{"formula": "Ca₂AlO₄ (calcium aluminum oxide)", "sg": "I4/mmm", "xc": "optB86b-vdW", "density of states within about 0.4 eV of the Fermi level [states/eV per atom]": 0.737}
{"formula": "Mo-Ru-Al compound MoRu₃Al₂", "sg": "Cmmm", "xc": "PBEsol", "density of states within about 0.4 eV of the Fermi level [states/eV per atom]": 0.391}
{"formula": "Nb₂CuCS₂", "sg": "P3m1", "case": "niobium-site tin (3-fold site), 1 in 8", "xc": "PBEsol", "density of states within about 0.4 eV of the Fermi level [states/eV per atom]": 0.281}
{"formula": "NbMo₃N₄ (niobium molybdenum nitride)", "sg": "P3m1", "xc": "r²SCAN+D3(BJ)-ATM+SOC", "density of states within about 0.4 eV of the Fermi level [states/eV per atom]": 0.349}
{"formula": "Ba2SrPd4Bi3", "sg": "C222", "case": "Cd substituting for Bi (5-fold site), 1 in 9", "xc": "PBEsol", "density of states within about 0.4 eV of the Fermi level [states/eV per atom]": 0.454}
{"formula": "Fe₃IrSi₄ (iron iridium silicide)", "sg": "R3", "xc": "HISS", "density of states within about 0.4 eV of the Fermi level [states/eV per atom]": 0.170, "spin polarisation near the Fermi level [%]": 16.51, "largest spin moment on one atom [μB]": 2.059}
{"formula": "Ti2Mo2SSe7", "sg": "P3m1", "xc": "rev-vdW-DF2", "density of states within about 0.4 eV of the Fermi level [states/eV per atom]": 0.315}
{"formula": "Cs₂AuCdO (cesium gold cadmium oxide)", "sg": "P1̄", "case": "neutral missing cadmium atom, 30-atom cell", "xc": "HSEsol", "density of states within about 0.4 eV of the Fermi level [states/eV per atom]": 0.097}
{"formula": "Cr-Pt-Ga compound CrPt₉Ga₂", "sg": "P4/mmm", "case": "gallium-site germanium, 1 in 8", "xc": "PBEsol", "density of states within about 0.4 eV of the Fermi level [states/eV per atom]": 0.785, "spin polarisation near the Fermi level [%]": 36.27, "net spin moment of the cell [μB]": 9.053, "largest spin moment on one atom [μB]": 2.520}
{"formula": "Fe-Co-Ni-Pd compound Fe₃Co₈NiPd", "sg": "Cm", "xc": "r2SCAN", "density of states within about 0.4 eV of the Fermi level [states/eV per atom]": 0.750, "spin polarisation near the Fermi level [%]": -65.96, "largest spin moment on one atom [μB]": 2.946}
{"formula": "L21 ScPd₂Ga", "case": "gallium-site lead, 6.25% Pb", "xc": "OFR2", "density of states within about 0.4 eV of the Fermi level [states/eV per atom]": 0.504}
{"formula": "Co₂AgSb₄ (cobalt silver antimonide)", "sg": "C2/m", "xc": "r2SCAN", "density of states within about 0.4 eV of the Fermi level [states/eV per atom]": 0.450}
{"formula": "Mg-Zr-Rh compound MgZrRh", "sg": "Pnma", "case": "rhodium-site iridium, 1 in 8", "xc": "HISS", "density of states within about 0.4 eV of the Fermi level [states/eV per atom]": 0.464}
{"formula": "CaMgLa4Zn6", "sg": "I4/mmm", "xc": "r²SCAN+D3(BJ)", "density of states within about 0.4 eV of the Fermi level [states/eV per atom]": 0.754, "energy of mixing from CaLa2Zn3 and MgLa2Zn3 in the P4/mmm structure [meV/atom]": -3.999}
{"formula": "Ti-Cu compound Ti₃Cu", "sg": "Pm3̄n", "case": "neutral missing titanium atom, 32-atom cell", "xc": "HISS", "density of states within about 0.4 eV of the Fermi level [states/eV per atom]": 0.720}
{"formula": "Au-Al compound Au₇Al₅", "sg": "C2/m", "case": "aluminum-site silicon (12-fold site), 1 in 15", "xc": "MS-B86bl", "density of states within about 0.4 eV of the Fermi level [states/eV per atom]": 0.273}
{"formula": "Ti₅NbC₂N₄", "sg": "P3m1", "case": "neutral missing titanium atom (site 5 of 5), 48-atom cell", "xc": "HSE06", "density of states within about 0.4 eV of the Fermi level [states/eV per atom]": 0.236}
{"formula": "MnB", "sg": "I41/amd", "case": "Ni substituting for Mn, 1 in 16", "xc": "r²SCAN+rVV10", "density of states within about 0.4 eV of the Fermi level [states/eV per atom]": 0.342, "spin polarisation near the Fermi level [%]": -9.62, "net spin moment of the cell [μB]": 32.69, "largest spin moment on one atom [μB]": 2.384}
{"formula": "Fe-Pd-Ni compound FePd₂Ni₅", "sg": "Pbam", "case": "iron-site manganese, 1 in 4", "xc": "HISS", "density of states within about 0.4 eV of the Fermi level [states/eV per atom]": 0.213, "spin polarisation near the Fermi level [%]": -20.87, "net spin moment of the cell [μB]": 35.35, "largest spin moment on one atom [μB]": 4.272}
{"formula": "HfNb₂WN₄ (hafnium niobium tungsten nitride)", "sg": "P6̄m2", "case": "neutral nitrogen self-interstitial, 32-atom cell", "xc": "PBEsol", "density of states within about 0.4 eV of the Fermi level [states/eV per atom]": 0.308}
{"formula": "Sr-Mg-Al compound Sr₃MgAl₈", "sg": "R3m", "xc": "LAK", "remark": "doubtful", "density of states within about 0.4 eV of the Fermi level [states/eV per atom]": 0.497}
{"formula": "Mg-Au compound MgAu₆", "sg": "P4/mmm", "case": "neutral missing gold atom (12-fold site), 28-atom cell", "xc": "PBEsol", "density of states within about 0.4 eV of the Fermi level [states/eV per atom]": 0.282}
{"formula": "Mg-Zr-Ir compound Mg₃ZrIr₄", "sg": "P4/mmm", "xc": "HISS", "density of states within about 0.4 eV of the Fermi level [states/eV per atom]": 0.270}
{"formula": "Ca-Mg-Au compound Ca₂MgAu", "sg": "P4/mmm", "case": "neutral missing magnesium atom, 32-atom cell", "xc": "r2SCAN", "density of states within about 0.4 eV of the Fermi level [states/eV per atom]": 0.664}
{"formula": "PdPt₃Si₈ (palladium platinum silicide)", "sg": "C2/m", "xc": "GAM", "remark": "doubtful: the k-mesh, or the interpolation on it, may be too coarse", "density of states within about 0.4 eV of the Fermi level [states/eV per atom]": 0.311}
{"formula": "Ir-Ag-Zn compound Ir₂AgZn₉", "sg": "P4/mmm", "case": "zinc-site aluminum (site 1 of 4), 1 in 36", "xc": "r2SCAN", "density of states within about 0.4 eV of the Fermi level [states/eV per atom]": 0.275}
{"formula": "Y-Rh-Au compound YRhAu₂", "sg": "P4/mmm", "case": "neutral missing yttrium atom, 32-atom cell", "xc": "HSE06", "density of states within about 0.4 eV of the Fermi level [states/eV per atom]": 0.224}
{"formula": "L10 CoPt", "sg": "P4/mmm", "xc": "OFR2", "density of states within about 0.4 eV of the Fermi level [states/eV per atom]": 1.022, "spin polarisation near the Fermi level [%]": -58.92, "largest spin moment on one atom [μB]": 1.970, "experiment": "ordered moment 1.7 μB (for Co, on a powder)"}
{"formula": "MgScGa6", "sg": "P4/mmm", "case": "Cd substituting for Ga (site 1 of 2), 1 in 24", "xc": "r2SCAN", "density of states within about 0.4 eV of the Fermi level [states/eV per atom]": 0.374}
{"formula": "CaIrP (calcium iridium phosphide)", "sg": "P2₁3", "case": "iridium-site cobalt, 1 in 8", "xc": "AM05", "density of states within about 0.4 eV of the Fermi level [states/eV per atom]": 0.278}
{"formula": "RuIrO₄ (ruthenium iridium oxide)", "sg": "I4₁md", "xc": "HSE06", "density of states within about 0.4 eV of the Fermi level [states/eV per atom]": 0.318, "shear modulus (Hill average) [GPa]": 118.5, "Young's modulus (Hill average) [GPa]": 315.4, "highest zone-centre vibration of the computed cell [cm⁻¹]": 769.1, "Poisson's ratio (Hill average)": 0.331, "longitudinal speed of sound in a polycrystal [km/s]": 6.993}
{"formula": "Au₅Ag₂In₆Sb₂ (gold silver indium antimonide)", "sg": "P1", "case": "indium-site germanium (site 4 of 6), 1 in 12", "xc": "PBEsol", "density of states within about 0.4 eV of the Fermi level [states/eV per atom]": 0.323}